Simulation summary

DFT (r2SCAN) run on monoclinic PdInF5 (space group C2/c) finished: crystal density = 5.15 g/cm^3, energy above the convex hull of competing phases = 87 meV per atom, cohesive energy of the solid = 3.68 eV/atom
r²SCAN+rVV10 run on triclinic BiGeSe4 (space group P-1) finished: magnetization M = 0.00 Bohr magnetons per atom
DFT (r2SCAN) run on tetragonal Li12AgTi5Si6O29 (space group P4mm) finished: atomic volume = 10.4 Å^3/atom
DFT-PBEsol run on Chevrel-phase CoMo3S4 (space group P-1) finished: B0 = 124 GPa
DFT (r2SCAN) run on monoclinic SrP3 (space group C2/m) finished: atomic volume = 22.3 Å^3/atom
G0W0 from HSE06 with spin-orbit coupling run on orthorhombic Sr2Au2BiAs (space group Pmma), start: HSE06 finished: energy margin of the topological classification (G0W0) = 0.48 eV, E_inv (G0W0, negative for inverted bands) = -0.48 eV, lasting inversion energy from one-shot GW = -0.48 eV
r²SCAN+rVV10 run on hexagonal Mo3CoP4 (space group P-6m2) finished: ΔHf = -0.68 eV/atom
r²SCAN+U run on orthorhombic FeO (space group Pnma) finished: magnetization M = 0.00 Bohr magnetons per atom
r²SCAN+U run on cubic Cu2CdO4 (space group Fd-3m) finished: shear modulus = 40 GPa, E = 112 GPa
DFT (r2SCAN) run on rhombohedral Tb6OsO12 (space group R-3) (remark: 4f moments left out; the magnetic order is undecided) finished: maximum on-site magnetic moment = 0.91 Bohr magnetons, saturation magnetization = 0.09 T, energetic preference for ferromagnetism over the lowest-lying alternative ordering = 0.0 meV per magnetic atom
DFT (r2SCAN) run on orthorhombic MnFe2Ir (space group Amm2) finished: magnetization M = 2.50 Bohr magnetons per atom
DFT (r2SCAN) run on trigonal Sc4B3Bi (space group P3m1) finished: ΔHf = -0.69 eV/atom
hybrid DFT (HSE06) run on rhombohedral Lu2O3 (space group R-3c), without spin polarization finished: computed band gap Eg = 5.86 eV [lab value: Lu2O3 (Ia-3): band gap 5.5 eV (optical edge)]
r²SCAN+rVV10 run on rhombohedral RhBO3 (space group R-3c) finished: ΔHf = -1.81 eV/atom
DFT (r2SCAN) run on trigonal Be4Al4C5 (space group P-3m1) finished: atomic volume = 9.3 Å^3/atom
r²SCAN+rVV10 run on KNaHgSn (space group P21/m) finished: B0 = 19 GPa
DFT (r2SCAN) run on monoclinic TaFeAl2 (space group C2/m) finished: maximum on-site magnetic moment = 1.85 Bohr magnetons, saturation magnetization = 0.03 T, abs((N_↑ − N_↓)/(N_↑ + N_↓)) at EF = 5 %
DFT (r2SCAN) run on triclinic Sc2ZrTaN5 (space group P-1) finished: crystal density = 6.40 g/cm^3, energy above the convex hull of competing phases = 33 meV per atom, cohesive energy of the solid = 6.86 eV/atom
DFT (r2SCAN) run on cubic TaRe2Al (space group Fm-3m) finished: magnetization M = 0.00 Bohr magnetons per atom
DFT (r2SCAN) run on tetragonal MoNi2Si2 (space group I4/mmm) (remark: the magnetic order is undecided) finished: magnetization M = 0.17 Bohr magnetons per atom
DFT (r2SCAN) run on orthorhombic HfMnAs (space group Pnma) finished: crystal density = 10.71 g/cm^3, energy above the convex hull of competing phases = 5 meV per atom, cohesive energy of the solid = 4.92 eV/atom, total DOS at the Fermi energy = 0.56 per eV per atom
hybrid DFT (HSE06) run on rhombohedral Fe2MoO6 (space group R3m) finished: computed band gap Eg = 3.44 eV
DFT (r2SCAN) run on orthorhombic Cu3O4 (space group Pnnm) finished: atomic volume = 11.3 Å^3/atom
r²SCAN+rVV10 run on trigonal GaMo3Se3 (space group P-3) finished: ΔHf = -0.43 eV/atom
r²SCAN+U run on GeVO(PO4) (space group P-1) finished: maximum on-site magnetic moment = 1.54 Bohr magnetons, saturation magnetization = 0.00 T, energetic preference for ferromagnetism over the lowest-lying alternative ordering = -1 meV per magnetic atom
DFT (r2SCAN) run on monoclinic Zr7N (space group P2_1/m), without spin polarization finished: atomic volume = 20.7 Å^3/atom
r²SCAN+rVV10 run on hexagonal KCdOF (space group P6_3mc) finished: atomic volume = 17.5 Å^3/atom
DFT (r2SCAN) run on monoclinic Zn2GeN2 (space group Cm) finished: magnetization M = 0.00 Bohr magnetons per atom
r²SCAN+rVV10 run on ZnGeSb2 (space group P21/m) finished: crystal density = 5.61 g/cm^3, energy above the convex hull of competing phases = 53 meV per atom, cohesive energy of the solid = 2.82 eV/atom, total DOS at the Fermi energy = 0.02 per eV per atom
DFT (r2SCAN) run on orthorhombic AcZr5Ga3 (space group Immm) finished: ΔHf = -0.39 eV/atom
DFT (r2SCAN) run on orthorhombic CuThZrN3 (space group Pnma), without spin polarization finished: ΔHf = -1.29 eV/atom
DFT (r2SCAN) run on monoclinic La2Mg3N4 (space group P2_1/c) finished: computed band gap Eg = 2.02 eV